Calculated properties

| Formula | Space group | System | Functional | Remark | Result | expt. |
|---|---|---|---|---|---|---|
| tetragonal BaSeS₂ | #113 | 3d core orbital of barium, reference: barium, in space group 229 | r²SCAN | - | BE relative to the VBM 779.47 eV; core-level ΔE_b -1.03 eV; core-level binding energy shift due to initial-state effects -2.35 eV; final-state contribution to the core-level shift 1.32 eV | - |
| rhombohedral Sr₃Nb₂O₈ | #166 | - | r²SCAN | has imaginary modes | frequency of the most unstable phonon mode -104 cm-1; phonon cutoff frequency 910 cm-1; highest zone-center longitudinal optical phonon frequency 910 cm-1 | - |
| hexagonal Zr₅Al₃N | #193 | - | r²SCAN | - | slope of ω(P) for the highest-energy phonon 7.3 cm-1/GPa; mode Grüneisen parameter γ(ω_max) 1.51; min. Grüneisen γ (modes ≥ 50 cm-1) -0.1; bulk modulus 119 GPa | - |
| rhombohedral Na₃VO₄·3H₂O | #146 | - | r²SCAN | - | average self-force constant of Na 57 N/m; average self-force constant of V 803 N/m; average self-force constant of O 349 N/m; average self-force constant of H 242 N/m | - |
| monoclinic CuRuTeO₆ | #15 | absolute temperature 600 K | r²SCAN | - | κ_ph 2.6 W/m-K; lattice thermal conductivity without isotope scattering 2.6 W/m-K; phonon thermal conductivity κ_ph in grains of size 100 nm 2.3 W/m-K; thermal diffusivity due to phonons 0.77 mm²/s; volumetric heat capacity at constant volume 3.41 MJ/(m³ K); anharmonic linewidth/frequency (heat-capacity-weighted, %) 4.7 | - |
| monoclinic La₂CoHfO₆ | #14 | absolute temperature 300 K | r²SCAN+U | - | median heat-carrier MFP 48 nm; median v_g of heat-carrying phonons 2.6 km/s; median lifetime of heat-carrying phonons 13 ps | - |
| Cu2(AsO4)Cl | P21/m | at 600 K | r²SCAN | - | median v_g of heat-carrying phonons along the κ_max direction 2.4 km/s; median phonon scattering time for heat-carrying modes in the direction of best heat conduction 3.5 ps | - |
| monoclinic TiO(SO₄) | #15 | - | r²SCAN | - | energy above the convex hull 0.0 meV/atom; energy of cohesion 5.34 eV per atom; theoretical density 3.16 g/cm^3 | TiO(SO4) (phase not stated): density = 2.96 g/cm³ |
| CePdBi | F-43m | - | r²SCAN+rVV10 | without LO-TO splitting | highest optical phonon frequency at Γ 133 cm-1 | - |
| Dy3CuGeS7 | P63 | - | r²SCAN | - | max. EO coefficient r_ij 0.99 pm/V; largest product of the cubed refractive index and the Pockels coefficient 18.2 pm/V; maximum n³r/ε with ε along the applied field 1.13 pm/V | - |
| orthorhombic WO₃ | #62 | electron transport | r²SCAN with spin–orbit coupling | The undoped crystal's own electrons and holes change the coefficient by 10 μV/K or more up to 10¹⁸ per cm³ at 900 K, and the second set's often at heavier doping and lower temperature too. Those values hang on the gap, and on giving electrons and holes the same relaxation time. r2SCAN usually makes a gap too narrow. HSE06 gives these bands a gap of 1.95 eV | Seebeck coefficient (1e+18 cm⁻³ doping, 300 K) -413 μV K⁻¹; Seebeck coefficient (1e+19 cm⁻³ doping, 300 K) -249 μV K⁻¹; Seebeck coefficient (1e+20 cm⁻³ doping, 300 K) -178 μV K⁻¹; Seebeck coefficient (1e+21 cm⁻³ doping, 300 K) -49 μV K⁻¹ | - |
| monoclinic ZrO₂ | #14 | - | r²SCAN | - | average volume per atom 11.8 Å³ per atom | volume = 11.88 Å³/atom (diffraction) |
| 6H-BaTcO3 | P63/mmc | at 600 K | r²SCAN | - | 50% thermal conductivity accumulation frequency 60 cm-1; 90% thermal conductivity accumulation frequency 206 cm-1 | - |
| double perovskite NaLaMgWO₆ | #12 | - | r²SCAN | - | bulk modulus 137 GPa | - |
| tetragonal CoSn₂ | #140 | - | r²SCAN | - | zero-point volume expansion 0.49 % of volume; average atomic volume at 300 K 18.44 Å³ per atom; mass density at 300 K 8.89 g/cm^3; bulk modulus without zero-point or thermal effects 102 GPa; K(T = 0 K) 100 GPa; K(T = 300 K) 93 GPa | volume = 18.42 Å³/atom (diffraction) |
| rhombohedral ordered In₀.₅Al₀.₅F₃ | #148 | absolute temperature 600 K | r²SCAN | - | phonon thermal conductivity in the a direction inside one 100 nm grain 2.3 W/m-K; lattice contribution to the thermal conductivity along b within one grain of size 100 nm 2.3 W/m-K; κ_L along c in a single 100 nm grain 3.0 W/m-K | - |
| orthorhombic MgO | #72 | absolute temperature 300 K | r²SCAN | - | median v_g of heat-carrying phonons along the direction of lowest κ 3.7 km/s; median lifetime of the phonons responsible for heat conduction along the hardest heat-flow direction 27 ps | - |
| Pr(HF)(BF4)2F | P21/m | - | r²SCAN | has imaginary modes; without LO-TO splitting | highest optical phonon frequency at Γ 3289 cm-1 | - |
| orthorhombic In₂SiF₆ | #69 | electron transport | r²SCAN with spin–orbit coupling | - | maximum power factor divided by relaxation time at 300 K 5.8 ×10¹⁰ W/(m K² s); maximum power factor divided by relaxation time at 600 K 17 ×10¹⁰ W/(m K² s); maximum power factor divided by relaxation time at 900 K 34 ×10¹⁰ W/(m K² s) | - |
| monoclinic SrBiO₃ | #12 | positive charge carriers (holes) | HSE06 with spin–orbit coupling | - | Seebeck coefficient (1e+18 cm⁻³ doping, 900 K) 536 μV K⁻¹; Seebeck coefficient (1e+19 cm⁻³ doping, 900 K) 531 μV K⁻¹; Seebeck coefficient (1e+20 cm⁻³ doping, 900 K) 336 μV K⁻¹; Seebeck coefficient (1e+21 cm⁻³ doping, 900 K) 141 μV K⁻¹ | - |
| tetragonal BaAuTeF | #129 | electron transport | r²SCAN with spin–orbit coupling | The undoped crystal's own electrons and holes change the coefficient by 10 μV/K or more up to 10¹⁸ per cm³ at 900 K, and the second set's often at heavier doping and lower temperature too. Those values hang on the gap, and on giving electrons and holes the same relaxation time. r2SCAN usually makes a gap too narrow. HSE06 gives these bands a gap of 1.33 eV | Seebeck coefficient (1e+18 cm⁻³ doping, 900 K) -427 μV K⁻¹; Seebeck coefficient (1e+19 cm⁻³ doping, 900 K) -371 μV K⁻¹; Seebeck coefficient (1e+20 cm⁻³ doping, 900 K) -182 μV K⁻¹; Seebeck coefficient (1e+21 cm⁻³ doping, 900 K) -62 μV K⁻¹ | - |
| orthorhombic CdZnTeSe | #24 | - | r²SCAN+rVV10 | - | rms vibrational amplitude of cadmium along a single axis at T = 0 K 0.047 Å; rms vibrational amplitude of zinc along a single axis at T = 0 K 0.050 Å; rms vibrational amplitude of tellurium along a single axis at T = 0 K 0.040 Å; rms vibrational amplitude of selenium along a single axis at T = 0 K 0.045 Å | - |
| antifluorite Rh₂P | - | - | r²SCAN | - | formation energy from the elements -0.84 eV per atom | - |
| Cd3O2S | Cc | - | HSE06 with spin–orbit coupling | - | largest principal value of the undoped σ/τ tensor at 600 K 9.5e-05 ×10¹⁸ per Ω m s; largest principal value of the undoped σ/τ tensor at 900 K 0.0075 ×10¹⁸ per Ω m s; undoped electrical conductivity normalised by relaxation time τ (second principal axis, 600 K) 8.1e-05 ×10¹⁸ per Ω m s; undoped electrical conductivity normalised by relaxation time τ (second principal axis, 900 K) 0.0067 ×10¹⁸ per Ω m s; intrinsic conductivity per relaxation time σ/τ at 600 K along the least conductive axis 8e-05 ×10¹⁸ per Ω m s; intrinsic conductivity per relaxation time σ/τ at 900 K along the least conductive axis 0.0066 ×10¹⁸ per Ω m s | - |